Q: What does r2SCANh give for spinel CoCr2O4 [Fd-3m]?
A: The calculated smallest direct gap is 3.16 eV.
Experiment gives CoCr2O4 (Fd-3m) a band gap of 2.5 eV (single crystal, 10 K, optical conductivity onset from reflectivity).

Task: estimate the HSE06 hybrid DFT result for red bronze KMo3O9 [C2/m].
Answer: calculated smallest direct gap 1.15 eV

Task: estimate the HSE06 with spin-orbit coupling result for marcasite-type RuP2 (on the r2SCAN structure).
Answer: calculated smallest direct gap 1.76 eV

Q: What does r2SCANh give for ilmenite NaBiO3 [R-3, #148]?
A: The calculated smallest direct gap is 2.69 eV.

Q: What does HSE06 hybrid DFT give for orthorhombic ZnGeN2 [Pna21]?
A: The calculated smallest direct gap is 3.29 eV.
When ZnGeN2 (Pna21) is measured, the band gap is 3.3 eV (approximate value).

Task: estimate the BEEF-vdW result for smithsonite (ZnCO3) [R-3c].
Answer: calculated smallest direct gap 4.63 eV

Task: estimate the PBE0 result for Tb4GaSbS9 [Aea2, #41] (on the r2SCAN structure) (remark: 4f levels left out).
Answer: calculated smallest direct gap 3.84 eV
As measured, it has a band gap of 2.44 eV (orthorhombic).

Task: estimate the HSE06 hybrid DFT result for NaCl-type CsH.
Answer: calculated smallest direct gap 3.27 eV
In experiments on CsH (Fm-3m), the band gap is 4.4 eV (at zero pressure).

Q: What does B3LYP give for InI [Cmcm] (remark: it relaxed far from the starting structure)?
A: The calculated smallest direct gap is 3.42 eV.

Task: estimate the vdW-DF3-opt2 result for La3CuO2S3 [Pnma, #62].
Answer: calculated smallest direct gap 0.97 eV

Task: estimate the r2SCAN+D3 result for tetragonal TlSe.
Answer: calculated smallest direct gap 0.87 eV
As measured, TlSe (I4/mcm) has a smallest direct gap of 1.05 eV (along c, polarised optical measurement).

Q: What does MS2 give for spinel CdIn2O4 [Fd-3m]?
A: The calculated smallest direct gap is 1.15 eV.